Calculated properties

According to r2SCAN, MnCo5Pt2 (space group I4/mmm) has a lowest zone-centre optic mode frequency (negative when imaginary) of 79.98 cm^-1.
At the r2SCAN level, Ca3Ga2P4 (space group C2/c) shows a lowest zone-centre optic mode frequency (negative when imaginary) of 76.44 cm^-1, an average electronic part of the relative permittivity of 8.632 and a n_avg (long-wavelength limit, mean over directions) of 2.938.
At the PET-OMAD-S (machine-learned potential) level, ordered Mg0.25Zn0.75Se0.75Te0.25 (space group Pmm2) (at the lattice parameters of CdZn3Se3Te) shows a lowest zone-centre optic mode frequency (negative when imaginary) of 46.16 cm^-1.
At the PBEsol level, Ga4NP2As (space group I-42m) (sheared by +1.8% between the [110] and [001] axes) shows a lowest zone-centre optic mode frequency (negative when imaginary) of 97.94 cm^-1.
At the PET-OMat-S (machine-learned potential) level, ordered Sr0.5Ca1.5Zn (space group P4mm) shows a lowest zone-centre optic mode frequency (negative when imaginary) of 47.01 cm^-1.
According to r2SCAN, WV3C4 (space group Amm2) has a lowest zone-centre optic mode frequency (negative when imaginary) of 110.4 cm^-1.
According to SevenNet-0 (machine-learned potential), BaZn2AlSn (space group I4mm) (remark: doubtful: it relaxed to a cell whose proportions differ from the given one's by over 8%) has a lowest zone-centre optic mode frequency (negative when imaginary) of 41.34 cm^-1.
According to PBEsol, BaNa2Y (space group P4/mmm) has a lowest zone-centre optic mode frequency (negative when imaginary) of 34.53 cm^-1.
According to r2SCAN, Ba2BiNbO6 (space group C2/m) (uniaxial [001] strain of -0.8%) has a lowest zone-centre optic mode frequency (negative when imaginary) of 37.55 cm^-1, an average electronic part of the relative permittivity of 5.461 and a n_avg (long-wavelength limit, mean over directions) of 2.337.
According to PBEsol, CaZnGe (space group P4/nmm) has a lowest zone-centre optic mode frequency (negative when imaginary) of 84.97 cm^-1.
At the PET-OMat-S (machine-learned potential) level, In4NPSbAs (space group I-4) shows a lowest zone-centre optic mode frequency (negative when imaginary) of 54.27 cm^-1.
According to MACE-MPA-0 (machine-learned potential), Sb3AsNb4O16 (space group P1) has a lowest zone-centre optic mode frequency (negative when imaginary) of 41.75 cm^-1.
At the PBEsol level, Na3VS2Se2 (space group Fmm2) shows a lowest zone-centre optic mode frequency (negative when imaginary) of 75.31 cm^-1.
Experimentally, ScN (Fm-3m) has an electronic permittivity of 8.3 (film, spectroscopic ellipsometry) and a refractive index of 2.46. According to r2SCAN, scandium(III) nitride (ScN) (space group R3m) has a lowest zone-centre optic mode frequency (negative when imaginary) of 88.42 cm^-1, an average electronic part of the relative permittivity of 6.062, a n_avg (long-wavelength limit, mean over directions) of 2.462 and a signed birefringence (n_ε − n_ω) of 0.046.
At the PET-OMat-S (machine-learned potential) level, CaPdP (space group P6_3/mmc) shows a lowest zone-centre optic mode frequency (negative when imaginary) of 66.56 cm^-1.
According to PBEsol, CsScSSe (space group R3m) has a lowest zone-centre optic mode frequency (negative when imaginary) of 66.10 cm^-1, an average electronic part of the relative permittivity of 6.595, a κ_l,avg (300 K) of 2.901 W m-1 K-1, a phonon thermal conductivity perpendicular to the c-axis at room temperature of 3.202 W m-1 K-1, a lattice contribution to the c-axis thermal conductivity at room temperature of 2.300 W m-1 K-1 and an average κ_L at room temperature (isotopically pure) of 2.923 W m-1 K-1.
According to PET-MAD-S 1.6 (machine-learned potential), BaMgPt2Si (space group I-4m2) has a lowest zone-centre optic mode frequency (negative when imaginary) of 78.28 cm^-1.
According to PBEsol, YNi3Ag2 (space group P6/mmm) has a lowest zone-centre optic mode frequency (negative when imaginary) of -59.92 cm^-1.
According to PBEsol, Cd2AgZn (space group Pm) has a lowest zone-centre optic mode frequency (negative when imaginary) of 48.32 cm^-1.
According to PET-OMAD-S (machine-learned potential), CsNa2As (space group Fm-3m) has a lowest zone-centre optic mode frequency (negative when imaginary) of 66.08 cm^-1.
According to PBEsol, AgPtCuAl (space group Pmmm) has a lowest zone-centre optic mode frequency (negative when imaginary) of 89.12 cm^-1.
At the LDA level, argon (Ar) (space group Pm-3n) (at a pressure of 1.5 GPa) shows a lowest zone-centre optic mode frequency (negative when imaginary) of 35.95 cm^-1.
According to vdW-DF2, Cd6ZrO8 (space group Fm-3m) has a lowest zone-centre optic mode frequency (negative when imaginary) of 44.80 cm^-1.
According to PET-OMAD-S (machine-learned potential), Y3Tl3ZrTe8 (space group R-3m) has a lowest zone-centre optic mode frequency (negative when imaginary) of 28.04 cm^-1.
According to LDA, HfPtGe2 (space group P4/nmm) has a lowest zone-centre optic mode frequency (negative when imaginary) of 67.80 cm^-1.
According to PBEsol, LaMgZn2 (space group Amm2) has a lowest zone-centre optic mode frequency (negative when imaginary) of 100.3 cm^-1.
According to PET-OMat-S (machine-learned potential), ordered CdS0.2Te0.8 (space group I-4) (sheared by +2.25% between the [001] and [110] axes) has a lowest zone-centre optic mode frequency (negative when imaginary) of 40.48 cm^-1.
According to PET-OMAD-S (machine-learned potential), ordered Hg0.5Zn0.5Se0.75Te0.25 (space group Pm) has a lowest zone-centre optic mode frequency (negative when imaginary) of 10.98 cm^-1.
According to PBEsol, CsErS2 (space group R-3m) has a lowest zone-centre optic mode frequency (negative when imaginary) of 56.54 cm^-1.
According to r2SCAN+D3(BJ), HfTi2S6 (space group P-31m) has a lowest zone-centre optic mode frequency (negative when imaginary) of 71.87 cm^-1.
According to rVV10, ZrSSe (space group P2_1/m) ((100) plane strained biaxially by -1.5%) has a lowest zone-centre optic mode frequency (negative when imaginary) of 65.74 cm^-1.
At the PET-OMAD-S (machine-learned potential) level, Ga2AlP2As (space group P-3m1) shows a lowest zone-centre optic mode frequency (negative when imaginary) of 60.47 cm^-1.